First-principles data

Compound, Symmetry, Theory, Remark, Result, experimental value
Cd2HF3, Pn-3m, r²SCAN, -, average high-frequency dielectric constant 3.314; mean long-wavelength refractive index 1.821; birefringence n_∥ − n_⊥ relative to the optic axis 0.000, -
ilmenite sodium antimonate, -, PBE, -, average high-frequency dielectric constant 3.306; mean long-wavelength refractive index 1.818; birefringence n_∥ − n_⊥ relative to the optic axis -0.239, "refractive index = 1.75 (powder, commercial grade, about 95% pure), size of the birefringence = 0.21 (at 589 nm, optically negative, rotary compensator)"
triclinic KLi3PbO4, "P-1, #2", PBEsol, -, average high-frequency dielectric constant 3.918; mean long-wavelength refractive index 1.979, -
rock-salt MgS, Fm-3m, PBEsol, -, average high-frequency dielectric constant 5.479; mean long-wavelength refractive index 2.341; birefringence n_∥ − n_⊥ relative to the optic axis 0.000, "electronic permittivity = 5.11 (rock-salt), refractive index = 2.272 (halite type, at 589 nm)"
cubic Mg4SnSiO8, "F-43m, #216", r2SCAN+D3(BJ)-ATM, -, average high-frequency dielectric constant 3.160; mean long-wavelength refractive index 1.778; birefringence n_∥ − n_⊥ relative to the optic axis 0.000, -
Na3Li3CdBr8, C2/m, r2SCAN+D3(BJ), -, average high-frequency dielectric constant 3.088, -
monoclinic ScAlB2N4, "Pm, #6", PBE, -, average high-frequency dielectric constant 5.995; mean long-wavelength refractive index 2.449, -
ZrTiO4, P21/m, PBEsol, -, average high-frequency dielectric constant 3.727; mean long-wavelength refractive index 1.931, "ZrTiO4 (Pbcn): refractive index = 2.2 (film, at 500 nm)"
trigonal InGaAlP3, "P3m1, #156", PBEsol, doubtful, average high-frequency dielectric constant 10.05, -
tetragonal Y2AsPO8, "I-4m2, #119", PBEsol, -, average high-frequency dielectric constant 3.485; mean long-wavelength refractive index 1.867; birefringence n_∥ − n_⊥ relative to the optic axis 0.121, -
orthorhombic AlGa2N3, "Cmc2_1, #36", PBE, -, average high-frequency dielectric constant 5.391; mean long-wavelength refractive index 2.322, -
monoclinic ZrCl4 (zirconium tetrachloride), "P2/c, #13", PBE+D3(BJ), -, average high-frequency dielectric constant 3.340, -
sulvanite-type copper niobium selenide, -, PBE, -, average high-frequency dielectric constant 7.320; mean long-wavelength refractive index 2.705; birefringence n_∥ − n_⊥ relative to the optic axis 0.000, -
ScInO3, R3c, PBEsol, -, average high-frequency dielectric constant 4.800; mean long-wavelength refractive index 2.191; birefringence n_∥ − n_⊥ relative to the optic axis -0.069, -
tetragonal Hf2SnSiO8, "I-4m2, #119", PBEsol, -, average high-frequency dielectric constant 4.343; mean long-wavelength refractive index 2.084; birefringence n_∥ − n_⊥ relative to the optic axis 0.131, -
RbNaLi2O2, Pmn21, PBEsol, -, average high-frequency dielectric constant 3.129; mean long-wavelength refractive index 1.769, -